Simulation summary

| crystal | space group | case | measured | theory | calculated electronic band gap [eV] |
|---|---|---|---|---|---|
| tetragonal BaAl<sub>2</sub>ZrO<sub>6</sub> | P4/mmm | - | - | TASK | 2.59 |
| tetragonal F | I4/mmm | - | - | LDA | 0.00 |
| Ti8Ru3Ag | P4/mmm | - | - | HSE06 | 0.00 |
| Cu2Sb-type MnAlGe | P4/nmm | +1% uniaxial strain along [100] | unstrained MnAlGe (P4/nmm): band gap = 0 eV (metallic, no gap) | r2SCAN | 0.00 |
| orthorhombic AgAlS<sub>2</sub> | Pna2<sub>1</sub> | +3% uniaxial strain along [001] | unstrained AgAlS2 (chalcopyrite, I-42d): band gap = 3.13 eV | HSE06 | 3.17 |
| rhombohedral SnI<sub>3</sub> | R-3 | - | - | HSE06+D3 | 2.63 |
| monoclinic ordered Hf<sub>0.75</sub>Ti<sub>0.25</sub>S<sub>0.5</sub>Se<sub>1.5</sub> | C2/m | - | - | HSE06+D3(BJ) | 0.81 |
| TlSe-type InGaTe2 | I4/mcm | -3% biaxial strain in the (100) plane | - | PBEsol | 0.00 |
| monoclinic ScSbSe<sub>3</sub> | P2<sub>1</sub>/m | +0.8% biaxial strain in the (001) plane | - | LDA | 0.59 |
| CuNiSbS3 | P212121 | -1% biaxial strain in the (001) plane | - | HSE06 | 1.38 |
| trigonal Ti<sub>3</sub>Ni<sub>2</sub>Cu | P-3m1 | - | - | WC | 0.00 |
| tetragonal Zr<sub>2</sub>MnAg | P4/mmm | at 7.5 GPa | - | HSE06 | 0.00 |